Computed values

RhPd3Zn4 (P4/mmm, #123) by DFT-PBEsol (remark: without LO-TO splitting) -> maximum zone-center phonon frequency (no LO-TO splitting) 241 cm⁻¹
GdIr2Ga2 (I4/mmm, #139), -2% [001] uniaxial strain by DFT-HSE06 (remark: without LO-TO splitting) -> maximum zone-center phonon frequency (no LO-TO splitting) 270 cm⁻¹
CuTi2As3 (P-4m2) by DFT-HSE06 (remark: without LO-TO splitting) -> maximum zone-center phonon frequency (no LO-TO splitting) 298 cm⁻¹
ScIrGa2 (Cmcm, #63), P = 3 GPa by DFT-PBEsol (remark: without LO-TO splitting) -> maximum zone-center phonon frequency (no LO-TO splitting) 245 cm⁻¹
copper indium diselenide (P3m1, #156) by DFT-PBEsol (remark: without LO-TO splitting) -> maximum zone-center phonon frequency (no LO-TO splitting) 225 cm⁻¹ [experiment: CuInSe2 (I-42d): highest zone-centre phonon 212 cm⁻¹ (unpolarised far-infrared reflectivity)]
Zr2RuSi2 (Immm, #71), +1% [001] uniaxial strain, lateral dimensions fixed by DFT-r2SCAN (remark: without LO-TO splitting) -> maximum zone-center phonon frequency (no LO-TO splitting) 429 cm⁻¹
NaInSTe (Cc, #9), keeping the NaGaSTe lattice by DFT-r2SCAN (remark: without LO-TO splitting) -> maximum zone-center phonon frequency (no LO-TO splitting) 347 cm⁻¹
cobalt monosilicide (Immm, #71) by MACE-MPA-0 (machine-learned potential) (remark: without LO-TO splitting) -> maximum zone-center phonon frequency (no LO-TO splitting) 420 cm⁻¹ [experiment: CoSi (P213): highest zone-centre phonon 420 cm⁻¹ (single crystal, infrared reflectivity)]
BaMgS2O8 (R-3, #148) by DFT-PBEsol (remark: without LO-TO splitting) -> maximum zone-center phonon frequency (no LO-TO splitting) 1142 cm⁻¹
K2LiScI2Br4 (I4/m, #87), (110) biaxial strain, ε∥ = +1.5%, ε⊥ = 0 by DFT-r2SCAN (remark: without LO-TO splitting) -> maximum zone-center phonon frequency (no LO-TO splitting) 255 cm⁻¹
LiIr2Ge2 (I4/mmm, #139) by DFT-PBEsol (remark: without LO-TO splitting) -> maximum zone-center phonon frequency (no LO-TO splitting) 307 cm⁻¹
Zr2Co2Ni (Immm, #71) by PET-OMat-S (machine-learned potential) (remark: without LO-TO splitting) -> maximum zone-center phonon frequency (no LO-TO splitting) 267 cm⁻¹